formula & symmetry & case & functional & remark & result & expt. \\
\hline
wurtzite boron phosphide & No. 186 & - & PBEsol & - & elastic constant C13 27.57 GPa; elastic constant C33 465.4 GPa; elastic constant C44 133.8 GPa; Poisson's ratio (Hill average) 0.135; Vickers hardness (empirical estimate) 24.77 GPa; longitudinal speed of sound in a polycrystal 11.37 km/s & BP (F-43m): Poisson's ratio 0.19; BP (sphalerite, F-43m): microindentation hardness 3700 kgf/mm² \\
CoV$_2$RuO$_6$ & No. 146 & - & PBEsol & doubtful & formation energy -1.7 eV/atom & - \\
tetragonal perovskite barium titanate & - & at 8 GPa & r2SCAN0 & - & calculated band gap 4.4 eV & BaTiO3 (P4mm): band gap 3.2 eV (undoped) \\
zirconium carbide & No. 194 & - & r2SCAN & - & density 6.573 g/cm³; mean distance to the nearest neighbour 2.354 Å; lattice constant a 3.366 Å; lattice constant c 5.317 Å; shortest distance from Zr to another atom 2.354 Å & ZrC (fcc, Fm-3m): density 6.56 g/cm³ \\
AgZr$_2$ & No. 139 & - & EAM (force field) & doubtful: it relaxed to a cell whose proportions differ from the given one's by over 8% & volume 21 Å³/atom & volume 21.08 Å³/atom (diffraction) \\
In$_2$MnSnTe$_4$ & No. 121 & +1.6% biaxial strain parallel to (001) & MACE-MPA-0 (machine-learned potential) & - & energy relative to the unstrained cell 1.216 meV/atom; mean in-plane stress, positive in tension 0.368 GPa & - \\
MgCdCuO$_3$ & No. 63 & - & WC & doubtful: it includes the strain energy of another functional's geometry & formation energy -1.4 eV/atom & - \\
ZrTi$_2$SnTe$_8$ & No. 12 & -1.5% strain applied along the [010] axis & PBE+D3(BJ) & - & longest distance from Sn to its first shell of neighbours 2.962 Å; mean transverse strain 0.508 % & - \\
MgCdO$_2$ & No. 123 & - & rev-vdW-DF2 & - & calculated band gap 0.0 eV & - \\
La$_2$YLuO$_6$ & No. 6 & -3.6% strain applied along the [010] axis & HSE06@PBE & - & calculated band gap 5.8 eV & - \\
α-PbO2-type tin dioxide & - & - & PET-OMat-S (machine-learned potential) & - & shear modulus (Hill average) 77.29 GPa; Young's modulus (Hill average) 200.8 GPa; Poisson's ratio (Hill average) 0.299; longitudinal speed of sound in a polycrystal 6.325 km/s; transverse speed of sound in a polycrystal 3.386 km/s; elastic Debye temperature 486.8 K & SnO2 (P42/mnm): Young's modulus 236 GPa (298 K), Poisson's ratio 0.29 (298 K), transverse speed of sound 3.75 km/s (polycrystal, ultrasonic); SnO2 (cassiterite (rutile structure), P42/mnm): shear modulus 101.8 GPa (298 K, isotropic average); SnO2 (rutile, P42/mnm): longitudinal speed of sound 7.14 km/s (polycrystal), Debye temperature 563 K \\
TlTiOSe & No. 25 & - & PW91+U & - & magnetic moment 0.1 μB/atom & - \\
Sc$_2$GeSb$_2$S$_7$ & No. 164 & - & HSEsol & - & calculated smallest direct gap 1.075 eV & - \\
LaScB$_2$O$_6$ & No. 148 & +0.75% strain applied along the [11$\bar{2}$0] axis & PBEsol & doubtful & electron effective mass 2.94 m_e & - \\
W$_7$Re & No. 115 & - & GFN1-xTB (tight binding) & without LO-TO splitting & highest zone-center phonon 367 cm-1 & - \\
Ta$_2$CTe$_2$ & - & atomically thin sheet & r2SCAN & - & density of states within about 0.2 eV of the Fermi level 0.184 states/eV per atom & - \\
Hg$_2$SSe & No. 156 & - & HSE03 & - & calculated band gap 0.0 eV & - \\
MgCd$_2$ZnO$_4$ & No. 8 & -0.75% strain applied along the [100] axis & PBEsol & - & energy relative to the unstrained cell 0.198 meV/atom; uniaxial stress, positive in tension -0.574 GPa & - \\
ZrPCl & No. 156 & - & PBE+D3(BJ) & - & static dielectric constant 22 & - \\
MoVTe4 & P-6m2 & - & rev-vdW-DF2 & - & density 7.221 g/cm³; mean distance to the nearest neighbour 2.717 Å; lattice constant a 3.559 Å; lattice constant c 13.78 Å; mean distance from the Te site to its 3 nearest neighbours 2.717 Å & - \\
NiFe & No. 12 & -1.5% strain applied along the [010] axis & MEAM (force field) & - & volume 11 Å³/atom & unstrained NiFe (P4/mmm): volume 11.49 Å³/atom (diffraction) \\
double perovskite strontium magnesium tungstate & No. 87 & -2% biaxial strain parallel to (001) & r2SCAN & - & volume 12 Å³/atom & - \\
KCd4P3 & R-3m & -1.5% biaxial strain in the (0001) plane & PBEsol & - & lattice constant a 4.263 Å; lattice constant c 35.52 Å; density 5.183 g/cm³; mean distance to the nearest neighbour 2.655 Å; shortest distance from Cd to its first shell of neighbours 2.518 Å; longest distance from Cd to its first shell of neighbours 2.711 Å & unstrained KCd4P3 (R-3m): a = 4.353, c = 35.381 Å (200 K, diffraction) \\
CoNi$_3$Si$_4$ & No. 26 & - & r2SCAN & - & density of states within about 0.4 eV of the Fermi level 0.285 states/eV per atom & - \\